First-principles data

r2SCAN+rVV10 run on Zr3S2Se2Te2 (C2) finished: computed energy gap = 0.35 eV
LDA run on Al2InGaTeSe3, substitutional Sn impurity at the Al site (next to 1 Ga and 3 Se) in a sheet, 1-in-8 replacement finished: computed largest energy gap near the Fermi level = 1.290 eV, computed occupied-unoccupied gap = 0.000 eV
r2SCAN run on FeCo2Pt (Pmmm), (110) facet, 6.3 Å slab finished: work function φ = 5.07 eV
PBEsol run on pentatantalum trisilicide (Fmmm), substitutional Sb impurity at the Si site (10-fold site), 1-in-12 replacement finished: unit cell dimension a = 9.250 angstrom, b-axis length = 9.258 angstrom, lattice constant c = 11.85 angstrom, average distance from the impurity site to the 10 nearest atoms = 2.844 angstrom, relative change in volume per atom = 1.553 %
r2SCAN run on marcasite iron disulfide (Pnnm) finished: computed largest energy gap near the Fermi level = 1.361 eV, computed occupied-unoccupied gap = 1.361 eV
HSE06@PBE run on cadmium telluride, (110)-oriented slab, film thickness ~9 Å finished: computed energy gap = 2.01 eV
revPBE run on In2SbBi (P4mm) finished: N(E) within ~0.4 eV of EF = 0.314 states/eV per atom
r2SCAN run on In6PAs4Sb (Pm), neutral In-on-As antisite (site 4 of 4), 24 atoms per supercell finished: average outward relaxation of the first-neighbor shell around the defect = 0.119 angstrom, largest displacement of a host atom = 0.144 angstrom
PET-OMat-S (machine-learned potential) run on AlGa3Sb4 (P-43m) finished: B0 = 47 GPa
PBEsol run on ThCr2Si2-type BaPd2As2, substitutional Cs impurity at the Ba site, 1-in-5 replacement finished: substitution energy E_sub = 2.47 eV
rev-vdW-DF2 run on Mo2Se3Te (P3m1), neutral Mo-on-Se antisite (site 1 of 3), 24 atoms per supercell finished: average outward relaxation of the first-neighbor shell around the defect = -0.081 angstrom, largest displacement of a host atom = 0.081 angstrom
r2SCAN run on LaCrAsS (P4/nmm), neutral La monovacancy, 32-atom cell, chemical potentials of the pure elements (remark: doubtful: it includes the strain energy of another functional's geometry) finished: formation enthalpy = 7.02 eV
PBE run on zirconium germanate (Cmmm), (010) facet, 16.9 Å slab finished: ⟨dNN⟩ = 1.955 angstrom, film thickness measured between the outermost atomic centers = 16.12 angstrom, minimum atomic pair distance r_min = 1.863 angstrom
r2SCAN run on HfPdSi, (001)-oriented slab, roughly 11 Å in thickness, outermost Si sites occupied by Pb finished: work function φ = 4.02 eV
PBEsol run on CuAl3 (R-3m), (11-20) facet, 5.7 Å slab (remark: doubtful: it includes the strain energy of another functional's geometry) finished: surface energy = 1.29 J m-2
PBE run on Pd2Ga (Pnma), (010) surface, 8.2 Å film finished: surface energy = 1.34 J m-2
PET-OMat-S (machine-learned potential) run on MnCoPdNi (Pmm2), (110) facet, 8.5 Å slab finished: surface energy = 1.61 J m-2
PBE+D3(BJ) run on In4Se3S (Pm) finished: V/N = 28.6 A^3/atom
PBE run on SnGe3Si2N8 (Pm), neutral N monovacancy (site 4 of 8), 28 atoms per supercell (remark: doubtful) finished: net magnetic moment of the simulation cell (spin only) = 0.493 μB, maximum atom-resolved spin moment = 0.139 μB
r2SCAN+D3(BJ) run on Hf2S2SeTe (P3m1), substitutional Bi impurity at the Te site, 1-in-4 replacement (remark: doubtful) finished: N(E) within ~0.4 eV of EF = 0.215 states/eV per atom
r2SCAN run on MgCd2STe2 (I-4m2), neutral interstitial H, 30 atoms per supercell finished: computed largest energy gap near the Fermi level = 1.608 eV, computed occupied-unoccupied gap = 0.000 eV
PBE run on CsCl-type IrAl (remark: doubtful) finished: N(E) within ~0.4 eV of EF = 0.256 states/eV per atom
r2SCAN run on 4H-germanium, (0001) facet, film thickness: 13.4 Å, termination: H finished: ionization potential = 4.45 eV
MACE-MPA-0 (machine-learned potential) run on CoNi2Si6 (P-3m1), (10-10) facet, 13.0 Å slab finished: surface energy = 1.43 J m-2
HSE06 run on tin monoxide (Pnma), isolated sheet, 1L nanosheet finished: computed smallest direct gap = 3.701 eV; vs experiment: bulk SnO (P4/nmm): smallest direct gap 2.5 eV
r2SCAN run on zinc-blende indium antimonide, (110) facet, 11.5 Å slab finished: ionization potential = 4.74 eV; vs experiment: ionisation energy 4.77 eV (single crystal, (110) face, 300 K, p-type, 5e14 cm-3, photoelectric emission)
PBEsol run on Ti3CN2 (C2/c), (010) facet, 9.0 Å slab finished: work function φ = 3.73 eV
r2SCAN+D4 run on Si3C (P3m1), (11-20) facet, 3.4 Å slab finished: computed energy gap = 0.27 eV
GLLB-SC run on alpha-germanium selenide (Pnma), isolated sheet, 3L finished: computed energy gap = 1.85 eV; vs experiment: GeSe (Pnma): band gap 1.26 eV (nanostructure, 4 layers, diffuse reflectance)
PBE0 run on Hg3Zn2CdS3Se3 (P31m) finished: computed largest energy gap near the Fermi level = 1.970 eV, computed occupied-unoccupied gap = 1.970 eV
r2SCAN run on La3AlO6 (Cmc21) finished: unit cell dimension a = 9.357 angstrom, b-axis length = 11.77 angstrom, lattice constant c = 5.633 angstrom, density ρ = 5.779 g/cm^3, ⟨dNN⟩ = 2.063 angstrom, average distance d_avg from La to the 7 nearest atoms = 2.514 angstrom
r2SCAN+D3(BJ) run on Ga2TeSe (P3m1) finished: computed smallest direct gap = 0.677 eV; vs experiment: GaTe0.5Se0.5 (alloy, monoclinic, C2/m): band gap 1.8 eV (nanostructure, photoluminescence)